Simulation summary

Task: estimate the vdW-DF-C09 result for an atomically thin sheet of Bi<sub>4</sub>Sb<sub>2</sub>Te<sub>4</sub>S<sub>5</sub> (remark: doubtful: it includes the strain energy of another functional's geometry).
Answer: energy of mixing from Bi4Sb2Te9 and Bi4Sb2S9 as such sheets 46.54 meV/atom

Task: estimate the vdW-DF-cx result for the (111) surface of FeCo3 in Pm-3m (8.0 Å film).
Answer: magnetic moment 1.89 μB/atom

Q: What does PBE give for a N<sub>O</sub> center (site 3 of 4) in Mg<sub>6</sub>ZnO<sub>7</sub> in R-3m (N doping level: 4.76%)?
A: The net spin moment of the cell is 1 μB and the largest spin moment on one atom is 0.470 μB.

Q: What does PBEsol give for CdHgSSe in R3m?
A: The computed band gap is 0.00 eV.

Task: estimate the SevenNet-l3i5 (machine-learned potential) result for an I<sub>S</sub> center (site 4 of 5) in TaSn<sub>2</sub>S<sub>5</sub>Se in P3m1 (substituted fraction x = 1/20) (remark: doubtful: it includes the strain energy of another functional's geometry).
Answer: substitution energy -0.16 eV

Task: estimate the revPBE result for a Zn<sub>Ga</sub> center (4-fold site) in Ga<sub>3</sub>Te<sub>4</sub> in Fd-3m (Zn doping level: 16.7%).
Answer: density of states within about 0.4 eV of the Fermi level 0.250 states/eV per atom

Task: estimate the PBE result for a (010)-oriented Pb<sub>3</sub>Se<sub>2</sub>Te surface in P2<sub>1</sub>/m (t<sub>film</sub> = 8.8 Å).
Answer: ionization potential 4.62 eV

Task: estimate the LDA result for GaAl<sub>2</sub>P<sub>2</sub>As in Imm2.
Answer: computed band gap 1.34 eV

Q: What does revTPSS give for an atomically thin sheet of alpha-platinum dioxide in P-3m1 (4-layer stack)?
A: The ionization potential is 6.98 eV.

Task: estimate the rSCAN result for Bi substituting for Sn (site 2 of 3) in Sn3Si7 in R3m (1 in 12).
Answer: computed gap between filled and empty levels 0.000 eV

Task: estimate the PBE result for a neutral Sn vacancy in SnPb2CGe2 in P3m1 (24-atom cell).
Answer: density of states within about 0.4 eV of the Fermi level 0.377 states/eV per atom

Q: What does PBE give for a B<sub>N</sub> center in HfNb<sub>3</sub>C<sub>2</sub>N<sub>2</sub> in P-6m2 (substituted fraction x = 1/8)?
A: The lattice constant a is 3.115 Å, the lattice constant c is 10.81 Å, the mean distance from the doped site to its 6 nearest neighbours is 2.276 Å and the change in volume per atom is 0.969 %.

Q: What does r2SCAN+D3(BJ) give for a Ga<sub>Si</sub> center in Si<sub>4</sub>GeC<sub>3</sub> in P-43m (Ga doping level: 25%)?
A: The density of states within about 0.4 eV of the Fermi level is 0.216 states/eV per atom.

Task: estimate the LDA result for an atomically thin sheet of Hf<sub>2</sub>SnS<sub>6</sub> in C2/m (2-layer stack).
Answer: electron affinity 5.85 eV

Q: What does PET-OMat-S (machine-learned potential) give for Ti<sub>4</sub>Fe<sub>3</sub>Co in Im-3m?
A: The shear modulus (Hill average) is 78.27 GPa, the Young's modulus (Hill average) is 204.6 GPa, the highest zone-centre vibration of the computed cell is 300.2 cm⁻¹, the energy of mixing from TiFe and TiCo in the Pm-3m structure is 3.981 meV/atom, the Poisson's ratio (Hill average) is 0.307 and the longitudinal speed of sound in a polycrystal is 6.480 km/s.

Task: estimate the PBEsol result for Ge<sub>7</sub>Sn<sub>3</sub> in Imm2.
Answer: density of states within about 0.4 eV of the Fermi level 0.073 states/eV per atom

Task: estimate the PBEsol result for a neutral Si vacancy (next to 1 Mo, 1 Nb, 5 Si and 3 W) in NbWMoSi6 in Fmm2 (27-atom cell).
Answer: density of states within about 0.4 eV of the Fermi level 0.387 states/eV per atom

Q: What does r²SCAN give for K2RhF6 in P-3m1?
A: The lattice constant a is 5.716 Å and the lattice constant c is 4.610 Å.
When it is measured, a = 5.74, c = 4.65 Å.

Q: What does PET-MAD-S 1.6+D3(BJ) (machine-learned potential) give for the (11-20) surface of Sr2CaF6 in P-3m1 (3.9 Å film)?
A: The surface energy is 0.69 J/m2.

Q: What does r2SCAN+D3(BJ) give for an atomically thin sheet of HfZrS<sub>4</sub> in C2/m (3-layer stack)?
A: The ionization potential is 6.72 eV.

Task: estimate the r2SCAN+rVV10 result for an In<sub>Hf</sub> center (site 2 of 2) in Hf<sub>3</sub>ZrO<sub>8</sub> in Pmm2 (substituted fraction x = 1/6) (remark: doubtful).
Answer: net spin moment of the cell 0.021 μB and largest spin moment on one atom 0.003 μB

Q: What does PBEsol give for a (001)-oriented monoclinic hafnia surface in P2<sub>1</sub>/c (t<sub>film</sub> = 7.8 Å)?
A: The ionization potential is 7.25 eV.

Q: What does HSE06@PBE give for the (10-10) surface of wurtzite InP in P63mc (3.6 Å film)?
A: The ionization potential is 5.74 eV.
Experimentally, InP (F-43m) has an ionisation energy of 5.75 eV.

Task: estimate the LDA result for a (001)-oriented NiCoB<sub>2</sub> surface in P2<sub>1</sub>/m (t<sub>film</sub> = 16.0 Å).
Answer: work function 4.96 eV